According to HSE06, Y2ZnSe4 [P3m1] (at 1.5 GPa) has a theoretical min. direct gap of 1.268 eV. At the mBJ level, In2GaAlS5O [Cm] (-1.2% uniaxial strain along [010]) shows a theoretical min. direct gap of 1.722 eV. According to LDA, hafnium oxide (HfO2) [P42/nmc] (+1.5% biaxial strain in the (001) plane) has a theoretical min. direct gap of 4.441 eV. Experiment gives unstrained HfO2 (monoclinic, P21/c) a smallest direct gap of 5.61 eV (powder, 300 K, diffuse reflectance). According to HSE06, K2PdC2 [P-3m1] has a theoretical min. direct gap of 2.216 eV. When K2PdC2 (P-3m1) is measured, the smallest direct gap is 2.55 eV (powder, diffuse reflectance). According to HSE06@PBE, anhydrite (calcium sulfate) has a theoretical min. direct gap of 8.633 eV. At the PBEsol level, a two-dimensional (2D) nanosheet of ordered Ge0.5Sn0.5S2 shows a theoretical min. direct gap of 1.124 eV. According to HSEsol, HgBeS2 [P-6m2] has a theoretical min. direct gap of 0.590 eV. According to AM05, zinc-blende Si0.5Ge0.5 has a theoretical min. direct gap of 1.282 eV. According to r2SCAN, LiZnBiS4 [I-4] (at 0.5 GPa) has a theoretical min. direct gap of 0.894 eV. According to r2SCAN, Tl2ZnTiS4 [C2/m] has a theoretical min. direct gap of 0.617 eV. At the HSE06@PBE level, Tl2SrPbI6 [C2/m] shows a theoretical min. direct gap of 3.172 eV. According to HSE06, LiCuS [F-43m] (at 8 GPa) has a theoretical min. direct gap of 2.723 eV.